Computed values

formula; symmetry; system; theory; remark; result; measured
rutile FeF2; P42/mnm; -; PBE0; -; spin magnetic moment of Fe 3.45 μB; ordered moment = 3.93 μB (rutile, single crystal, for Fe, high-energy nonresonant magnetic x-ray diffraction)
o-Fe₇C₃; Pnma; -; AM05; -; spin magnetic moment of Fe 1.71 μB; -
olivine LiFePO₄; -; geometry optimized at the r²SCAN+U level; PBEsol with its own U and V; -; spin magnetic moment of Fe 3.44 μB; ordered moment = 4.09 μB (olivine, orthorhombic, for Fe, quoted from earlier work)
double perovskite Cs2NaFeCl6; Fm-3m; -; r2SCAN+U+rVV10; -; spin magnetic moment of Fe 4.09 μB; ordered moment = 3.4 μB (for Fe, 1.5 K, neutron powder diffraction)
beta-FeB; -; -; rev-vdW-DF2; -; spin magnetic moment of Fe 1.18 μB; ordered moment = 1.1 μB (for Fe, 4 K, magnetisation)
ferrite (Fe); -; -; r2SCAN+D4; -; spin magnetic moment of Fe 2.80 μB; ordered moment = 2.18 μB (for Fe, net of 3d and 4s parts, neutron diffraction)
ilmenite FeTiO₃; -; -; AM05; -; spin magnetic moment of Fe 3.33 μB; ordered moment = 4 μB (for Fe, approximate, neutron diffraction)
Fe₄O₅; Cmcm; -; r2SCAN+U; -; "spin magnetic moment of Fe 3.96 μB; spin magnetic moment of O 0.07 μB"; -
B20 FeGe; -; -; r2SCAN+rVV10; -; spin magnetic moment of Fe 1.98 μB; ordered moment = 1 μB (for Fe)
tetragonal FeTe; P4/nmm; -; BEEF-vdW; -; spin magnetic moment of Fe 2.61 μB; ordered moment = 2 μB (for Fe)
frohbergite (FeTe₂); -; -; HSE06+D3; -; spin magnetic moment of Fe 0.00 μB; -
schreibersite (Fe₃P); -; -; MS2; -; spin magnetic moment of Fe 2.30 μB; ordered moment = 2.12 μB (for Fe, neutron diffraction)
Ca3Fe2Si3O12; Ia-3d; -; LDA; -; spin magnetic moment of Fe 3.74 μB; -
CuFeS2; I-42d; -; r2SCAN+rVV10; -; spin magnetic moment of Fe 3.34 μB; ordered moment = 3.85 μB (for Fe)
FeSi₂; Cmce; -; HSE; -; spin magnetic moment of Fe 0.00 μB; -
inverse spinel MgFe₂O₄; Imma; -; HSE06+D3; D3 may have made this false; spin magnetic moment of Fe 3.97 μB; MgFe2O4 (spinel, Fd-3m): ordered moment = 3.89 μB (for Fe, Fe3+ on tetrahedral A site, 14 mol% Mg on A sites, neutron diffraction)